First-principles data

| crystal | space group | case | method | remark | result | observed |
|---|---|---|---|---|---|---|
| trigonal TiMo2PtS8 | P3m1 | (0001) biaxial strain, ε = -2% | GFN1-xTB (tight binding) | doubtful: it relaxed to a cell whose proportions differ from the given one's by over 8% | DOS near EF (about ±0.4 eV) 0.521 states/eV per atom; strain energy per atom 6.462 meV atom⁻¹; avg. in-plane stress (+ = tension) -2.906 GPa | - |
| monoclinic HfSnO4 | P2/c | - | DFT (PBE) | - | atomic volume 14.2 Å3/atom | - |
| monoclinic HfTa2Mo2C5 | C2/m | - | DFT (r2SCAN) | - | DOS near EF (about ±0.2 eV) 0.278 states/eV per atom | - |
| antifluorite K2Te | - | at p = 4 GPa | PET-OMAD-S (machine-learned potential) | - | atomic volume 36.5 Å3/atom | K2Te (Fm-3m) at ambient pressure: volume = 46.50 Å³/atom (diffraction) |
| MgRuSn4 | I4/mcm | - | DFT (PBEsol) | doubtful | DOS near EF (about ±0.4 eV) 0.264 states/eV per atom | - |
| trigonal Ga3Al3N5P | P3m1 | -1% strain applied along the [1-100] axis | PET-MAD-S 1.6 (machine-learned potential) | - | atomic volume 12.0 Å3/atom | - |
| InP | P4/nmm | - | PBE+D3(BJ) | - | E_f 0.13 eV per atom | InP (sphalerite, F-43m): formation enthalpy = -22 kcal/mol (298 K) |
| cubic MnAu | Pm-3m | fixed MnZn cell | DFT (PBEsol) | - | DOS near EF (about ±0.2 eV) 0.824 states/eV per atom; mean Fermi speed 4.641 10⁵ m/s; spin polarization near the Fermi level -56.34 %; single-crystal elastic constant C11 359.0 GPa; single-crystal elastic constant C12 379.3 GPa; single-crystal elastic constant C44 186.0 GPa | - |
| orthorhombic Si2CN4 | Aea2 | (001) biaxial strain, ε = +1.2% | DFT (PBEsol) | - | unit-cell parameter a 5.574 Å; cell parameter along the b axis 14.18 Å; c-axis lattice parameter 4.843 Å; theoretical density 2.156 g/cm³; average nearest-neighbour interatomic distance 1.506 Å; shortest Si–X distance (X in the first shell) 1.713 Å | Si2CN4 (Aea2): a = 5.44, b = 13.58, c = 4.81 Å (powder, diffraction, on the paper's own axes) |
| MnFeB2 | P21/m | +1% biaxial strain in the (001) plane, other dimensions held | MACE-MPA-0 (machine-learned potential) | - | strain energy per atom 2.802 meV atom⁻¹; avg. in-plane stress (+ = tension) 5.641 GPa | - |
| monoclinic In3AlP3As | Pm | - | DFT (PBE) | - | atomic volume 25.6 Å3/atom | - |
| tetragonal CaPbZr2O6 | I-42m | - | DFT (r2SCAN) | - | theoretical density 6.415 g/cm³; average nearest-neighbour interatomic distance 2.184 Å; unit-cell parameter a 5.711 Å; c-axis lattice parameter 8.344 Å; average nearest-neighbor distance at the 8-coordinate Ca site 2.650 Å | - |